α-MnAs in P6₃/mmc, No. 194
functional: r2SCAN
Mn c-axis RMS displacement at 298 K: 0.078 angstrom
u_rms,⊥c(Mn, 298 K): 0.093 angstrom
As c-axis RMS displacement at 298 K: 0.093 angstrom
u_rms,⊥c(As, 298 K): 0.080 angstrom

MgMn₄O₈ in Pc, No. 7
functional: r2SCAN+U and HSE06
remark: signs depend on the cell's orientation
piezoelectric coefficient e11: -0.04 C m⁻²
piezoelectric coefficient e12: -0.22 C m⁻²
piezoelectric coefficient e13: -0.05 C m⁻²
piezoelectric coefficient e15: 0.13 C m⁻²
piezoelectric coefficient e24: -0.14 C m⁻²
piezoelectric coefficient e26: -0.02 C m⁻²

Rb2Pd3S4 in Fmmm
functional: r2SCAN
highest polar longitudinal optical phonon frequency: 313 cm-1

Ca4SnS5 in I4, electrons
functional: r2SCAN + SOC
Seebeck coefficient (1e+18 cm⁻³ doping, 900 K): -688 μV/K
Seebeck coefficient (1e+19 cm⁻³ doping, 900 K): -491 μV/K
Seebeck coefficient (1e+20 cm⁻³ doping, 900 K): -299 μV/K
Seebeck coefficient (1e+21 cm⁻³ doping, 900 K): -137 μV/K

LaCuTeS in P21/c, holes
functional: HSE06 + SOC
Seebeck coefficient (1e+18 cm⁻³ doping, 900 K): 507 μV/K
Seebeck coefficient (1e+19 cm⁻³ doping, 900 K): 393 μV/K
Seebeck coefficient (1e+20 cm⁻³ doping, 900 K): 218 μV/K
Seebeck coefficient (1e+21 cm⁻³ doping, 900 K): 81 μV/K

Ba4LaIr3O12 in C2/m
functional: r2SCAN
total magnetic moment per atom: 0.00 μB/atom

Zn₂MnSe₃ in Cc, No. 9
functional: r2SCAN and PBEsol+U
elastic tensor component C11: 98.6 GPa
elastic tensor component C12: 46.3 GPa
elastic tensor component C13: 38.7 GPa
elastic tensor component C22: 98.6 GPa
elastic tensor component C23: 38.7 GPa
elastic tensor component C33: 103 GPa

Bi3InS6 in R3m
functional: r2SCAN+rVV10 and r2SCAN
remark: signs depend on the cell's orientation
piezoelectric charge coefficient d15: -33.1 pC/N
piezoelectric charge coefficient d22: 38.7 pC/N
piezoelectric charge coefficient d31: -1.1 pC/N
piezoelectric charge coefficient d33: -1.5 pC/N

Sm₃MnGaS₇ in P6₃, No. 173
functional: r2SCAN
volume per atom: 21.6 Å^3/atom

ZrVO4F in C2/m
functional: r2SCAN
centre of the most intense infrared absorption band: 709 cm-1
intensity of the strongest IR band: 2111 km/mol
infrared intensity sum: 9162 km/mol
highest polar longitudinal optical phonon frequency: 1070 cm-1

MnAlSi in I4mm, No. 107
functional: r2SCAN
centre of the most intense infrared absorption band: 314 cm-1
intensity of the strongest IR band: 3101 km/mol
infrared intensity sum: 4726 km/mol
highest polar longitudinal optical phonon frequency: 512 cm-1

Sr2CuF6 in Cmce, at 300 K
functional: r2SCAN
upper cut-off frequency enclosing 50% of the integrated spectral thermal conductivity κ(ω): 60 cm-1
upper cut-off frequency enclosing 90% of the integrated spectral thermal conductivity κ(ω): 183 cm-1

hexagonal NbSi₂
functional: r2SCAN
plasma frequency: 3.5 eV
Fermi velocity vF (rms): 0.45 ×10⁶ m/s
D(EF) including both spins: 0.33 per eV per atom
dimensionless electron–phonon coupling (EPC) strength λ: 0.36
transport EPC parameter: 0.34
λtr-weighted median phonon energy: 28 meV
expt.: plasma energy 2.3 eV (Drude fit to optical constants)

CaMg2Bi2 in P-3m1, holes
functional: r2SCAN + SOC
remark: The undoped crystal's own electrons and holes change the coefficient by 10 μV/K or more up to 10¹⁸ per cm³ at 600 K and up to 10¹⁹ at 900 K, and the second set's often at heavier doping and lower temperature too. Those values hang on the gap, and on giving electrons and holes the same relaxation time. r2SCAN usually makes a gap too narrow. HSE06 gives these bands a gap of 0.51 eV
Seebeck coefficient (1e+18 cm⁻³ doping, 900 K): 12 μV/K
Seebeck coefficient (1e+19 cm⁻³ doping, 900 K): 263 μV/K
Seebeck coefficient (1e+20 cm⁻³ doping, 900 K): 158 μV/K

MgInAlTe₄ in I4̄, No. 82
functional: r2SCAN+rVV10 and r2SCAN
wavenumber of the most intense Raman band: 96 cm-1
percentage contribution of the strongest mode to the total integrated Raman intensity: 55
scattering efficiency of the strongest Raman line: 7900 ×10⁻⁹ per cm per sr
summed Raman efficiency ΣS_i (all peaks): 14000 ×10⁻⁹ per cm per sr
⟨ε∞⟩: 7.07

CaZnP in C2/m, No. 12, at 600 kelvin
functional: r2SCAN
phonon thermal conductivity along the a axis: 3.1 W/m-K
κL,b: 2.5 W/m-K
lattice thermal conductivity along the c axis: 2.1 W/m-K